{"formula": "AlInSe2", "sg": "Cc, no. 9", "xc": "TM", "calculated largest energy gap near the Fermi level [eV]": 0.726, "calculated E_LUMO − E_HOMO [eV]": 0.726}
{"formula": "CrMo2VO6", "sg": "R3, no. 146", "xc": "hybrid DFT (HSE06)", "remark": "doubtful: the cells may be in different spin or electronic states, so their differences needn't come from the stated change", "calculated largest energy gap near the Fermi level [eV]": 0.967, "calculated E_LUMO − E_HOMO [eV]": 0.967, "largest single-site spin moment (m_max) [Bohr magnetons]": 2.563}
{"formula": "CuB4O7", "sg": "Cmcm, no. 63", "case": "substitutional aluminum impurity at the boron site (site 2 of 2), 1-in-16 replacement", "xc": "hybrid DFT (HSE06)", "remark": "doubtful", "calculated largest energy gap near the Fermi level [eV]": 3.929}
{"formula": "geikielite (MgTiO3)", "sg": "R-3", "case": "W substituting for Ti, 1 in 8", "xc": "hybrid DFT (HSE06)", "calculated largest energy gap near the Fermi level [eV]": 3.839, "calculated E_LUMO − E_HOMO [eV]": 1.119, "M_tot per cell [Bohr magnetons]": 2, "largest single-site spin moment (m_max) [Bohr magnetons]": 1.323, "measured": "undoped MgTiO3 (geikielite, R-3): band gap = 3.7 eV"}
{"formula": "wolframite-type ScNbO4", "sg": "P2/c", "case": "Si substituting for O (next to 2 Nb and 1 Sc), 6.25% Si", "xc": "hybrid DFT (HSE06)", "calculated largest energy gap near the Fermi level [eV]": 2.692, "calculated E_LUMO − E_HOMO [eV]": 1.648, "measured": "undoped ScNbO4 (monoclinic wolframite-type, P2/c): band gap = 4.8 eV (powder, UV-vis diffuse reflectance)"}
{"formula": "Zn8S3Se5", "sg": "R3m, no. 160", "case": "neutral selenium-site vacancy (site 4 of 5), periodic cell with 48 atoms", "xc": "WC", "calculated largest energy gap near the Fermi level [eV]": 1.225, "calculated E_LUMO − E_HOMO [eV]": 1.225}
{"formula": "CdHg5S6", "sg": "P1", "xc": "DFT (LDA)", "calculated largest energy gap near the Fermi level [eV]": 0.644, "calculated E_LUMO − E_HOMO [eV]": 0.644}
{"formula": "KBrF6", "sg": "R-3m", "case": "Na substituting for K, 1 in 8", "xc": "DFT-PBEsol", "calculated largest energy gap near the Fermi level [eV]": 3.827, "calculated E_LUMO − E_HOMO [eV]": 3.827}